Task: estimate the PBE+D4 result for InAlSb2 (P-4m2) (+2.4% uniaxial strain along [001]).
Answer: electron effective mass m* 0.03 m_0

Q: What does PBEsol give for Ge5Si7 (P3m1) (uniaxially strained by +2% along [1-100])?
A: The calculated bandgap is 0.00 eV.

Task: estimate the WC result for SnBiF (P-6m2).
Answer: ΔE_f -0.82 eV per atom

Task: estimate the PBEsol result for Hf3Nb3C4 (P3m1) (at p = 7.5 GPa).
Answer: atomic volume 13.4 A^3/atom

Task: estimate the PBE result for B1 neodymium monoselenide.
Answer: magnetic moment 1.87 μB/atom

Q: What does PBE give for V2Sn2S7Se (Cm) (FM ordering)?
A: The atomic volume is 22.6 A^3/atom.

Q: What does PBEsol give for cotunnite (plumbous chloride) (Pnma)?
A: The cell length a is 7.539 Å, the b-axis length is 4.485 Å, the unit-cell edge length c is 9.066 Å, the ρ is 6.025 g/cm^3, the nearest-neighbor distance averaged over all atoms is 2.849 Å and the minimum distance from Pb to its nearest neighbors is 2.831 Å.
Experiment gives it a = 7.605 Å (compiled crystal data, on the paper's own axes) and a density of 5.85 g/cm³ (cotunnite).

Task: estimate the PBE result for Au3Cu3Sn2 (P-6m2).
Answer: ΔE_f 0.03 eV per atom